{"compound": "high-pressure hexagonal Li2CO3", "method": "HSE06", "theoretical smallest direct band-gap energy E_g,dir [eV]": 6.40, "mass density [g/cc]": 2.53, "decomposition energy ΔE_d (compound minus competing phases) [meV/atom]": 73, "experiment": "Li2CO3 (C2/c): optical gap = 7.5 eV (roughly, between 7.1 and 7.6 eV by the onset's assumed shape, at 295 K, by reflection electron energy loss spectroscopy); Li2CO3 (monoclinic, C2/c): density = 2.11 g/cm³ (298 K)"}
{"compound": "Li2CN2", "space_group": "I4/mmm", "method": "r²SCAN", "mass density [g/cc]": 1.53, "decomposition energy ΔE_d (compound minus competing phases) [meV/atom]": -367, "cohesive energy per atom [eV/atom]": 4.83, "experiment": "density = 1.51 g/cm³ (tetragonal)"}
{"compound": "Sr2MgB2O6", "space_group": "C2/m", "method": "PBE", "magnetic moment per atom [μB per atom]": 0.0}
{"compound": "Fe4Sr4O11", "space_group": "Cmmm", "method": "r2SCAN+U", "spin polarisation of the current along its most favourable direction [%]": 0.0, "largest altermagnetic band splitting [eV]": 0.00, "mean altermagnetic band splitting [eV]": 0.000, "E(lowest non-altermagnetic order) − E(lowest altermagnetic order) [meV per magnetic atom]": -19.3}
{"compound": "Mn4SrO8", "space_group": "P-1", "method": "r2SCAN+U", "ΔH_f [eV/atom]": -2.0}
{"compound": "In3Ag9Gd4", "space_group": "I4/mmm", "method": "r²SCAN", "magnetic moment per atom [μB per atom]": 0.0}
{"compound": "FeCaO2Br", "space_group": "P4mm", "method": "r2SCAN+rVV10", "mean atomic volume [Å³ per atom]": 17}
{"compound": "CuBi2O2I3", "space_group": "P4/nmm", "system": "gap: HSE06, wavelength: 589, thickness: 500", "method": "r2SCAN+rVV10", "theoretical Kane energy at the minimum direct band gap [eV]": 0.06}